First-principles data

NaSc3Se4 (R-3m) | DFT (r2SCAN) | bulk elastic modulus: 61 GPa
Mg2Pt3O8 (R-3m) | DFT (r2SCAN) | bulk elastic modulus: 145 GPa
B1 NbC | r²SCAN+rVV10 | bulk elastic modulus: 317 GPa [experiment: bulk modulus 311 GPa (NaCl type)]
tetragonal Na2TiGeO5 (P4/nmm) | DFT (r2SCAN) | bulk elastic modulus: 94 GPa
Zr4MoC4 (I4/m) | DFT (r2SCAN) | bulk elastic modulus: 204 GPa
ZrTa2C3 (Immm) | DFT (r2SCAN) | bulk elastic modulus: 302 GPa
tetragonal InTe (I4/mcm) | DFT (PBEsol) | bulk elastic modulus: 26 GPa [experiment: bulk modulus 28.7 GPa (high-pressure diffraction)]
tetragonal Ti2Al3 (P4/m) | DFT (r2SCAN) | bulk elastic modulus: 119 GPa
orthorhombic Hf3Ni4Ge4 (Immm) | DFT (r2SCAN) | bulk elastic modulus: 173 GPa
hexagonal La10Sn3Te3 (P-62m) | DFT (r2SCAN) | bulk elastic modulus: 52 GPa
tetragonal Fe5Al6 (I4/mmm) | DFT (r2SCAN) | bulk elastic modulus: 123 GPa
orthorhombic Sc3HfSi8 (Pmm2) | DFT (r2SCAN) | bulk elastic modulus: 102 GPa
tetragonal GeVO4 (I4_1md) | r²SCAN+U | bulk elastic modulus: 259 GPa
orthorhombic LaHo2S4 (Cmcm) | DFT (r2SCAN) | bulk elastic modulus: 81 GPa
rhombohedral Zr2V3Fe (R-3m) | DFT (r2SCAN) | bulk elastic modulus: 117 GPa
pyrite-type CdSe2 | r²SCAN+rVV10 | bulk elastic modulus: 61 GPa
orthorhombic MoBe (Cmcm) | DFT (r2SCAN) | bulk elastic modulus: 223 GPa
antiperovskite Sr3SbN | r²SCAN+rVV10 | bulk elastic modulus: 52 GPa
tetragonal CuCd3 (P4_2/mnm) | DFT (r2SCAN) | bulk elastic modulus: 69 GPa
Yb9Sn3O2 (P-3m1) | DFT (r2SCAN) | bulk elastic modulus: 56 GPa
orthorhombic SrTi5O11 (Pnma) | DFT (r2SCAN) | bulk elastic modulus: 179 GPa
PHS2 (Pna21) | DFT (r2SCAN) | bulk elastic modulus: 7 GPa
monoclinic K2Dy4Cu4S9 (C2/m) | r²SCAN+rVV10 | bulk elastic modulus: 65 GPa
orthorhombic CuGeAsTe (Pca2_1) | DFT (r2SCAN) | bulk elastic modulus: 62 GPa